{"compound": "BaIn2Te2S2", "space_group": "Cccm", "method": "r2SCAN meta-GGA", "volume [Å³/atom]": 34.3}
{"compound": "In1 Sb4 Se7", "space_group": "P-3m1", "method": "r2SCAN+rVV10", "volume [Å³/atom]": 26.7}
{"compound": "Pd1 Ti2 W1", "space_group": "P4/mmm", "method": "r2SCAN meta-GGA", "volume [Å³/atom]": 15.8}
{"compound": "Ba2 Ga6 O11", "space_group": "Pnnm", "method": "PBE0", "volume [Å³/atom]": 13.6}
{"compound": "ordered TiSn1.5Si0.5", "space_group": "Pmma", "method": "r2SCAN meta-GGA", "volume [Å³/atom]": 19.6}
{"compound": "Hf3TiSn4O12", "space_group": "Pm", "method": "r2SCANh", "volume [Å³/atom]": 13.9}
{"compound": "petzite Ag3AuTe2", "method": "r2SCAN0", "volume [Å³/atom]": 24.1, "experiment": "volume = 23.37 Å³/atom (diffraction)"}
{"compound": "TaMo8", "space_group": "I4/mmm", "method": "r2SCAN meta-GGA", "volume [Å³/atom]": 15.9}